First-principles data

hcp Gd / rVV10 / elastic tensor component C33: 76.2 GPa / elastic tensor component C44: 20.1 GPa / elastic tensor component C66: 23.2 GPa; vs lab value: C33 71.91 GPa (hexagonal, single crystal, 298 K), C44 20.77 GPa (quoted from Palmer)
Ru2VSi (Fm-3m, no. 225) / r2SCAN+D3 (remark: in its own antiferromagnetic order) / net magnetic moment μ: 0.00 μ_B/atom
La3CuO2S3 (Pnma, no. 62) / revPBE+D3 / ΔE_f: -2.48 eV atom⁻¹
BiTeCl (P63mc, no. 186) / BEEF-vdW / ΔE_f: -0.68 eV atom⁻¹; vs lab value: formation enthalpy -165 kJ/mol, or -0.571 eV per atom (give or take 0.023, at 298 K, from vapour pressures)
KAg2SbS3 (P-1, no. 2) / RPBE / ΔE_f: -0.44 eV atom⁻¹
Ca4LaO(BO3)3 (Cm, no. 8) / optB86b-vdW / V/N: 12.9 Å³/atom; vs lab value: volume 13.01 Å³/atom (diffraction)
CoGa3 (P42/mnm) / OFR2 / unit-cell parameter a: 6.162 angstrom / unit cell dimension c: 6.377 angstrom; vs lab value: a = 6.237, c = 6.435 Å (diffraction)
KAsSe2 (Cc) / HSEsol / V/N: 31.1 Å³/atom; vs lab value: KAsSe2 (P1): volume 30.79 Å³/atom (diffraction)
monoclinic Ga2Se3, r²SCAN-relaxed geometry / LC-ωPBE / calculated E_g (direct): 6.71 eV; vs lab value: band gap 1.98 eV (β, 300 K, electrical)
GdVO4 (I41/amd) / optB88-vdW / ΔE_f: -3.27 eV atom⁻¹
rocksalt SrS / PBE+D3 / unit-cell parameter a: 5.984 angstrom; vs lab value: a = 6.02 Å (cubic)
LaRu4P12 (Im-3, no. 204) / BEEF-vdW / ΔE_f: -0.65 eV atom⁻¹